Computed values

| formula | space group | system | experimental value | theory | result |
|---|---|---|---|---|---|
| monoclinic ordered PbSe0.6Te0.4 | C2/m | +1% biaxial strain in the (001) plane | - | PBEsol | atomic volume 31 Å³/atom |
| trigonal ordered In0.5Al0.5P | P3m1 | - | In0.5Al0.5P (zincblende random alloy, F-43m): smallest direct gap = 2.6 eV (film, low-temperature optical absorption) | GW (G0W0@PBE) | calculated bandgap 1.9 eV |
| bct elemental tin | I4/mmm | started as I4/mmm | - | MACE-MPA-0 (machine-learned potential) | ΔE with respect to the β-tin structure 33.41 meV/atom |
| tetragonal SnHfO4 | P-42_1m | - | - | SevenNet-l3i5 (machine-learned potential) | E_f -2.6 eV/atom |
| VMoGeSi3 | Amm2 | - | - | PET-OMAD-S (machine-learned potential) | atomic volume 13 Å³/atom |
| spinel MnTi2O4 | - | +1.5% uniaxial strain along [110], other dimensions held | - | PBEsol | calculated bandgap 0.0 eV |
| tetragonal Ba3TaTi2O9 | P4/mmm | - | - | PBE | cell length a 4.066 Å; lattice parameter c 12.29 Å; mass density 6.802 g/cc; avg. NN distance r_NN 2.172 Å |
| orthorhombic VOTe | Cmmm | - | - | PET-OMat-S (machine-learned potential) | atomic volume 18 Å³/atom |